First-principles data

compound, space group, system, theory, remark, result, observed
CaZn2P2, "P-3m1, no. 164", temperature: 300, "self-consistent phonons (a learned potential corrected by r2SCAN, on DFT's structure as the potential relaxed it when warm)", -, lowest static frequency in the superlattice at 300 K by SCPH in a potential corrected to r2SCAN 36 cm⁻¹; static frequency of the softest mode that doubles the cell at 300 K by SCPH in a potential corrected to r2SCAN 60 cm⁻¹; static frequency of the lowest optical mode at Γ at 300 K by SCPH in a potential corrected to r2SCAN 91 cm⁻¹; anharmonicity σ at 300 K by SCPH in a potential corrected to r2SCAN 0.24; volume at 300 K by SCPH in a potential corrected to r2SCAN 19.26 Å³ per atom; vibrational free energy at 300 K by SCPH in a potential corrected to r2SCAN -8.9 meV per atom, volume = 19.31 Å³/atom (diffraction)
LiNiSb, "P4/nmm, no. 129", -, r2SCAN meta-GGA, -, net moment 0.0 μB/atom, -
LiPtIn2, "Fm-3m, no. 225", -, r2SCAN meta-GGA, -, width of the hyperbolic range of photon energy 0.00 eV; chroma C* 8; lightness L* 73; redness a* -6; yellowness b* -5; least plasma energy over polarisations 7.24 eV, -
Na6ZrO5, "I4mm, no. 107", -, r2SCAN meta-GGA, without LO-TO splitting, top optical phonon 646 cm-1, -
YbAuHg, "P-62m, no. 189", -, r2SCAN meta-GGA, -, density 13.82 g/cm³; energy above competing phases -28 meV/atom; cohesive energy 2.69 eV/atom; states at Fermi level 0.75 per eV per atom, -
Ti2Cu, I4/mmm, -, "phonons alone in r2SCAN, at 300 K", -, mean free path of electrons at 300 K 7.2 nm, -
cubic trilithium bismuthide, -, -, r2SCAN+rVV10, -, energy of formation -0.6 eV/atom, formation enthalpy = -0.602 eV/atom (298 K)
lanthanum diiodide, "I4/mmm, no. 139", -, r2SCAN meta-GGA, -, phonon-limited resistivity at 300 K along the best direction in r2SCAN 44.84 μΩ cm; ratio of the highest to the lowest resistivity by direction in r2SCAN 24.33; phonon-limited resistivity at 77 K by Ziman's formula in r2SCAN 13.95 μΩ cm; rise of the phonon-limited resistivity with temperature at 300 K in r2SCAN 0.34 % per K; Drude lifetime of the electrons at 300 K in r2SCAN 13.4 fs; plasma energy in r2SCAN 2.35 eV, -
AcHO, "F-43m, no. 216", -, the Bethe-Salpeter equation (on r2SCAN's bands), -, binding energy of the lowest singlet exciton by the Bethe-Salpeter equation 0.683 eV; height of the first bright exciton above the lowest singlet 0.000 meV; total oscillator strength of the first bright exciton 6.61 per nm³; best-polarised oscillator strength of the first bright exciton 6.6 per nm³; height of the lowest singlet exciton above the lowest triplet 210.2 meV, -
CsH2F3, "C2, no. 5", -, DD-r2SCANH with spin-orbit coupling, -, excess of the least direct gap over the band gap by DD-r2SCANH 0.25 eV, -
Hg3PbBi4, "Im-3m, no. 229", -, DFT (PBE), -, computed band gap 0.0 eV, -
CsWB3O8, "P1, no. 1", -, r2SCAN meta-GGA, -, net moment 0.0 μB/atom, -